{"compound": "In₅SnSb₂AsTe", "space_group": "P1", "method": "MACE-MPA-0 (machine-learned potential)", "energy of formation [eV per atom]": -0.15}
{"compound": "Ge3Si", "space_group": "Imm2", "method": "PBEsol", "lattice constant a [Å]": 3.964, "lattice constant b [Å]": 13.05, "lattice constant c [Å]": 6.847, "density [g/cm³]": 4.611, "mean distance to the nearest neighbour [Å]": 2.413}
{"compound": "Lu2AlNbO7", "space_group": "Cm", "system": "+0.8% biaxial strain in the (001) plane", "method": "r2SCAN", "energy relative to the unstrained cell [meV/atom]": 0.967, "mean in-plane stress, positive in tension [GPa]": 1.643}
{"compound": "vanadium silicide (VSi)", "space_group": "P2₁3", "method": "AM05", "density of states within about 0.2 eV of the Fermi level [states/eV per atom]": 0.490}
{"compound": "Nb₃Ru intermetallic", "space_group": "Pm-3n", "method": "PBEsol", "volume [Å³ per atom]": 16.6}
{"compound": "A-gadolinium sesquioxide", "system": "biaxial ε∥ = +1%, (10-10) plane", "method": "optB86b-vdW+U+SOC", "net moment [μB per atom]": 2.78}
{"compound": "C₄H₂₄Cl₂N₈NiO₈Se₄", "space_group": "P-1", "method": "revPBE0", "largest spin moment on one atom [μB]": 1.703}
{"compound": "FeCo₂Pd intermetallic", "space_group": "P3m1", "method": "PET-OMat-S (machine-learned potential)", "shear modulus (Hill average) [GPa]": 44.97, "Young's modulus (Hill average) [GPa]": 122.2, "elastic constant C11 [GPa]": 228.8, "elastic constant C12 [GPa]": 117.7, "elastic constant C13 [GPa]": 80.03, "elastic constant C33 [GPa]": 278.9}
{"compound": "TiCo₅Al₄ intermetallic", "space_group": "P4/mmm", "method": "PBEsol", "density of states within about 0.2 eV of the Fermi level [states/eV per atom]": 0.577, "spin polarisation near the Fermi level [%]": 10.29, "largest spin moment on one atom [μB]": 0.209}
{"compound": "Zr₂N₂O", "space_group": "I4/mmm", "system": "biaxial ε∥ = +2%, (100) plane", "method": "PBEsol", "remark": "doubtful", "hole mass (harmonic mean over directions) [m_e]": 0.775}
{"compound": "Fe₂Mn intermetallic", "space_group": "Immm", "method": "r2SCAN", "remark": "not the ground state; doubtful; without LO-TO splitting", "top optical phonon [cm⁻¹]": 255}
{"compound": "MnAl2Ga", "space_group": "P63/mmc", "system": "spins up-down-up-down", "method": "LDA", "net moment [μB per atom]": 0.00}
{"compound": "Cu2HgSiO4", "space_group": "Pmn21", "system": "-2.25% uniaxial strain along [010], other dimensions held", "method": "HSE06", "computed smallest direct gap [eV]": 0.248}
{"compound": "PdAuSn4", "space_group": "P4/mmm", "method": "LDA", "energy of formation [eV per atom]": -0.23}
{"compound": "Pt5Cu", "space_group": "P-62m", "system": "+5.4% shear strain between [0001] and [1-100]", "method": "MGGAC", "density of states within about 0.2 eV of the Fermi level [states/eV per atom]": 1.549}
{"compound": "lanthanum bismuth aluminum oxide (LaBiAl₂O₆)", "space_group": "P4/mmm", "system": "lattice fixed to that of LaLuAl₂O₆", "method": "HSE06+BSE", "refractive index at 589 nm with excitons": 2.453}
{"compound": "Ru4Ni5", "space_group": "I4/m", "method": "r2SCAN", "net moment [μB per atom]": 0.45}
{"compound": "C₆H₁₅Cl₃CuN₂O", "space_group": "Pna2₁", "system": "at 1.5 GPa", "method": "rVV10", "largest spin moment on one atom [μB]": 0.558}
{"compound": "La4SnPbGe4", "space_group": "P4/m", "method": "optPBE-vdW", "volume [Å³ per atom]": 27.4}
{"compound": "Ag2AuSb4", "space_group": "C2/m", "method": "PBEsol", "density [g/cm³]": 8.834, "mean distance to the nearest neighbour [Å]": 2.814, "lattice constant a [Å]": 7.833, "lattice constant b [Å]": 4.565, "lattice constant c [Å]": 9.786, "β of the conventional cell [°]": 104.8}
{"compound": "cesium lithium chloride (CsLi₂Cl₃)", "space_group": "P-4m2", "system": "lattice fixed to that of CsLi₂Br₃", "method": "AM05", "mean electron mass [electron masses]": 0.46}
{"compound": "V11Co", "space_group": "Immm", "system": "+1.2% uniaxial strain along [001]", "method": "PET-OMat-S (machine-learned potential)", "volume [Å³ per atom]": 13.1}
{"compound": "V₃Mn₂ReCo₃Pt₃", "space_group": "P-1", "method": "r2SCAN", "remark": "doubtful", "volume [Å³ per atom]": 13.4}
{"compound": "C₂₈H₃₂CdO₉", "space_group": "C2", "method": "LDA", "remark": "doubtful: it includes the strain energy of another functional's geometry", "energy of formation [eV per atom]": -0.41}
{"compound": "bismuth ruthenium titanium oxide (Bi₂RuTiO₆)", "space_group": "R-3m", "system": "at 4.5 GPa", "method": "r2SCAN", "volume [Å³ per atom]": 12.4}
{"compound": "carbon dioxide", "space_group": "Pbcn", "system": "at 3 GPa", "method": "r2SCAN+D3(BJ)-ATM", "computed smallest direct gap [eV]": 7.460}
{"compound": "C₈H₇AsO₂", "space_group": "P2₁", "method": "HSE06+D3(BJ)", "remark": "doubtful: it includes the strain energy of another functional's geometry", "energy of formation [eV per atom]": -0.08}
{"compound": "Mn₃FeB₃C", "space_group": "Pm", "method": "r2SCAN", "computed band gap [eV]": 0.00}
{"compound": "potassium thallium oxide (KTlO)", "space_group": "C2/m", "system": "+0.8% [100] uniaxial strain", "expt.": "unstrained KTlO (C2/m): volume 23.41 Å³/atom (diffraction)", "method": "r2SCAN", "volume [Å³ per atom]": 23.6}
{"compound": "WZnAl2", "space_group": "I-4m2", "method": "MS-PBEl", "volume [Å³ per atom]": 14.6}
{"compound": "SnO", "space_group": "Pmn21", "system": "+1.8% shear strain between [001] and [010]", "method": "r2SCAN+D3(BJ)", "mean distance to the nearest neighbour [Å]": 2.121, "shortest distance from Sn to its first shell of neighbours [Å]": 2.121, "longest distance from Sn to its first shell of neighbours [Å]": 2.133}
{"compound": "C₁₀H₁₂N₂", "space_group": "P2₁/c", "system": "at 0.5 GPa", "method": "r2SCAN+D3(BJ)", "lattice constant a [Å]": 4.942, "lattice constant b [Å]": 7.138, "lattice constant c [Å]": 11.10, "density [g/cm³]": 1.367, "mean distance to the nearest neighbour [Å]": 1.095, "shortest distance from H to its first shell of neighbours [Å]": 1.014}